{"formula": "AlSe (aluminum monoselenide)", "sg": "R3m", "xc": "HSE", "computed least direct gap [eV]": 2.94}
{"formula": "Ag2BeSiTe4", "sg": "I-4", "xc": "HSE", "computed least direct gap [eV]": 1.85, "computed band gap with spin-orbit coupling [eV]": 1.50}
{"formula": "Bi3O2F5", "sg": "Pnma", "xc": "HSE", "computed least direct gap [eV]": 4.72}
{"formula": "ordered Mg0.25Hg0.75S", "sg": "I-42m", "xc": "HSE", "computed least direct gap [eV]": 1.37, "computed band gap with spin-orbit coupling [eV]": 1.36}
{"formula": "Al5As3Se3", "sg": "Pmm2", "xc": "HSE", "computed least direct gap [eV]": 2.03, "computed band gap with spin-orbit coupling [eV]": 2.02}
{"formula": "Tl2TiO3", "sg": "Pnma", "xc": "HSE", "computed least direct gap [eV]": 2.86, "computed band gap with spin-orbit coupling [eV]": 2.72}
{"formula": "Rb2NaSmF6", "sg": "Fm-3m", "xc": "HSE", "remark": "4f levels left out", "computed least direct gap [eV]": 8.60}
{"formula": "Ag3Mn(IO3)6", "sg": "P-1", "xc": "HSE", "computed least direct gap [eV]": 2.49}
{"formula": "Hg3TeS2", "sg": "C2", "xc": "HSE", "computed least direct gap [eV]": 1.71, "computed band gap with spin-orbit coupling [eV]": 1.66}
{"formula": "ordered In2Se0.5S2.5", "sg": "Pmmn", "xc": "HSE", "computed least direct gap [eV]": 1.27, "computed band gap with spin-orbit coupling [eV]": 1.26}
{"formula": "CaNb2O6 (calcium metaniobate)", "sg": "Fm-3m", "xc": "HSE", "computed least direct gap [eV]": 2.88, "computed band gap with spin-orbit coupling [eV]": 2.84}
{"formula": "Li2OsO4", "sg": "P-1", "xc": "HSE", "computed least direct gap [eV]": 1.94}
{"formula": "B1 lead telluride", "xc": "HSE", "computed least direct gap [eV]": 1.16, "computed band gap with spin-orbit coupling [eV]": 0.20, "observed": "smallest direct gap 0.32 eV (rocksalt, 300 K), band gap 0.29 eV (powder, diffuse reflectance)"}
{"formula": "InGaSe3", "sg": "P61", "xc": "HSE", "computed least direct gap [eV]": 2.33}
{"formula": "RbNbSBr4", "sg": "C2", "xc": "HSE", "computed least direct gap [eV]": 2.83}
{"formula": "LiTa3O8", "sg": "P2", "xc": "HSE", "computed least direct gap [eV]": 4.82}
{"formula": "KCuTe", "sg": "P21/m", "case": "no spin", "xc": "r2SCAN+rVV10", "computed least direct gap [eV]": 1.10}
{"formula": "NaAgO", "sg": "I4/mmm", "xc": "HSE", "computed least direct gap [eV]": 2.61}
{"formula": "Bi2GeSe4", "sg": "R-3m", "xc": "r2SCAN+rVV10", "computed least direct gap [eV]": 0.66}
{"formula": "Bi2Mg4O9", "sg": "P-3c1", "xc": "HSE", "computed least direct gap [eV]": 2.85, "computed band gap with spin-orbit coupling [eV]": 2.87}
{"formula": "Gd3AuO6", "sg": "P-1", "xc": "HSE", "computed least direct gap [eV]": 3.53, "computed band gap with spin-orbit coupling [eV]": 3.49}
{"formula": "tetragonal Ruddlesden-Popper Sr3Hf2O7", "sg": "I4/mmm", "xc": "HSE", "computed least direct gap [eV]": 5.49, "density [g/cm³]": 6.89, "energy above competing phases [meV/atom]": 27}
{"formula": "Al2SiTe", "sg": "I-42d", "xc": "r2SCANh", "computed least direct gap [eV]": 1.70, "computed band gap with spin-orbit coupling [eV]": 1.58, "density [g/cm³]": 3.31}
{"formula": "LaSb3O9", "sg": "Cmcm", "xc": "HSE", "computed least direct gap [eV]": 3.56}